Computed values

When AlP (aluminum phosphide) [P63/mmc] is calculated with GGA-PBEsol, the volume is 19 Å³ per atom. When Cu4In3ScO8 (copper indium scandium oxide) [C2/m] is calculated with GGA-PBEsol, the volume is 13 Å³ per atom. When zinc-blende CdTe [F-43m] (+1% uniaxial strain along [111]) is calculated with r2SCAN+SOC, the volume is 35 Å³ per atom. In the lab, unstrained CdTe (F-43m) shows a volume of 34.01 Å³/atom (diffraction). When Zn2SnTe3 (zinc tin telluride) [P3m1] is calculated with rev-vdW-DF2, the volume is 34 Å³ per atom. When Mn3AlC (manganese aluminum carbide) [Pm-3m] is calculated with MACE-MPA-0 (machine-learned potential), the volume is 11 Å³ per atom. We ran PET-OMat-S (machine-learned potential) on NiFeP2Br2 [Pm] ((001) in-plane biaxial strain of -1.2%) (remark: doubtful: it relaxed to a cell whose proportions differ from the given one's by over 8%) and found that its volume is 18 Å³ per atom. We ran GGA-PBE on Mg2Zn3S4Se [R3m] (+3% uniaxial strain along [11-20]) and found that its volume is 22 Å³ per atom. We ran LAK on w-BN [P63mc] and found that its volume is 6 Å³ per atom. Experiment gives BN (F-43m) a volume of 5.91 Å³/atom (diffraction). We ran EAM (force field) on intermetallic Ni3CuAl4 [P4/mmm] (-1.5% uniaxial deformation along [001]) and found that its volume is 13 Å³ per atom. We ran PET-OMat-S+D3(BJ) (machine-learned potential) on PBr3 [P63] ((0001) in-plane biaxial strain of +1%) and found that its volume is 34 Å³ per atom. When Ta3Nb4N7 (tantalum niobium nitride) [I4/mmm] ((001) in-plane biaxial strain of -1%) is calculated with MACE-MPA-0 (machine-learned potential), the volume is 11 Å³ per atom. When MoWGeSi3 [P4mm] is calculated with DFT-LDA, the volume is 14 Å³ per atom. When Pt2Ge (platinum germanide) [P63/mmc] is calculated with GGA-PBE, the volume is 16 Å³ per atom. We ran GGA-PBEsol on δ′-NbN [P63/mmc] (+3% uniaxial deformation along [0001]) and found that its volume is 11 Å³ per atom. Experimentally, unstrained NbN (P63/mmc) has a volume of 10.55 Å³/atom (diffraction). We ran PBE+D3(BJ) on ordered GaSe0.75S0.25 [P3m1] and found that its volume is 24 Å³ per atom. We ran r2SCAN+D3(BJ) on Cd2ZnCl6 [P-3m1] and found that its volume is 23 Å³ per atom.